Calculated properties

rutile GeO2
functional: rigid-ion Morse (force field)
remark: without LO-TO splitting
highest phonon wavenumber at q = 0 (without LO–TO splitting): 975 cm-1
lab value: highest zone-centre phonon 873 cm⁻¹ (rutile-type, 300 K, micro-Raman spectroscopy)

orthorhombic GaAlPSb [#25], +2% biaxial strain in (010), no Poisson relaxation
functional: PBEsol
min. optical phonon freq. at Γ (imag. as negative): 76.75 cm-1

half-Heusler LiMgP [F-43m]
functional: PBE+D3
effective mass of electrons: 0.32 mₑ

trigonal Ga3PAs2 [#156]
functional: LDA
effective mass of electrons: 0.06 mₑ